{"compound": "rhombohedral Mg2N", "space_group": "R-3m, #166", "method": "optB86b-vdW", "volume [Å³/atom]": 15.4}
{"compound": "monoclinic La2O10SSe2", "space_group": "C2/c, #15", "method": "r2SCAN meta-GGA", "volume [Å³/atom]": 14.3}
{"compound": "PbTh2O2", "space_group": "P-3m1", "method": "r2SCAN meta-GGA", "volume [Å³/atom]": 22.1}
{"compound": "monoclinic NbO6PbSr2", "space_group": "P2_1/c, #14", "method": "r2SCAN meta-GGA", "volume [Å³/atom]": 14.5}
{"compound": "Ba2Si3O8", "space_group": "P21", "method": "r2SCAN meta-GGA", "volume [Å³/atom]": 15.7, "measured": "volume 15.67 Å³/atom (diffraction)"}
{"compound": "tetragonal GaIn4N5", "space_group": "I-4, #82", "method": "r2SCAN+rVV10", "volume [Å³/atom]": 14.5}
{"compound": "triclinic Ca2I2O4PbSi", "space_group": "P-1, #2", "method": "r2SCAN+rVV10", "volume [Å³/atom]": 21.5}
{"compound": "orthorhombic Cr2MgO9P2", "space_group": "Pnma, #62", "method": "r2SCAN+U", "volume [Å³/atom]": 11.0}
{"compound": "scheelite-type barium molybdate", "method": "r2SCAN+U", "volume [Å³/atom]": 16.8, "measured": "volume 16.67 Å³/atom (298 K, diffraction)"}
{"compound": "Ba4SrCo2N4", "space_group": "P21/c", "method": "r2SCAN meta-GGA", "volume [Å³/atom]": 23.9}
{"compound": "orthorhombic Ni2O7ScY", "space_group": "Imma, #74", "method": "r2SCAN+U", "volume [Å³/atom]": 10.2}
{"compound": "cubic Ba3KSb4V", "space_group": "P-43n, #218", "method": "r2SCAN meta-GGA", "volume [Å³/atom]": 40.0}
{"compound": "tetragonal Au3ReTa2", "space_group": "P4/nmm, #129", "method": "r2SCAN meta-GGA", "volume [Å³/atom]": 16.9}
{"compound": "monoclinic AcO4V", "space_group": "P2_1/c, #14", "method": "r2SCAN meta-GGA", "volume [Å³/atom]": 14.7}
{"compound": "orthorhombic Ca2F3LaO4", "space_group": "Cmcm, #63", "method": "r2SCAN meta-GGA", "volume [Å³/atom]": 13.4}
{"compound": "tetragonal BaGe2Ru2", "space_group": "I4/mmm, #139", "method": "DFT (PBEsol)", "volume [Å³/atom]": 20.3}
{"compound": "orthorhombic AuBa2Pt2", "space_group": "Immm, #71", "method": "r2SCAN meta-GGA", "volume [Å³/atom]": 26.1}
{"compound": "Ge3Te2Cl6", "space_group": "P21/c", "method": "r2SCAN+rVV10", "volume [Å³/atom]": 32.6}
{"compound": "BiGaO3", "space_group": "R3c", "method": "r2SCAN+U", "volume [Å³/atom]": 12.1}
{"compound": "hexagonal trifluoramine oxide", "space_group": "P6_3mc, #186", "method": "r2SCAN+rVV10", "volume [Å³/atom]": 13.3}
{"compound": "cubic CoF3Sn3", "space_group": "Pm-3m, #221", "method": "r2SCAN+rVV10", "volume [Å³/atom]": 17.0}
{"compound": "tetragonal MgPd", "space_group": "P4/mmm, #123", "method": "r2SCAN meta-GGA", "volume [Å³/atom]": 15.6, "measured": "MgPd (Pm-3m): volume 15.78 Å³/atom (diffraction)"}
{"compound": "hexagonal scandium monoselenide", "space_group": "P6_3/mmc, #194", "method": "DFT (PBEsol)", "volume [Å³/atom]": 19.7, "measured": "ScSe (Fm-3m): volume 20.09 Å³/atom (diffraction)"}
{"compound": "tetragonal zinc telluride", "space_group": "P4/nmm, #129", "method": "r2SCAN+rVV10", "volume [Å³/atom]": 27.6, "measured": "ZnTe (F-43m): volume 28.08 Å³/atom (diffraction)"}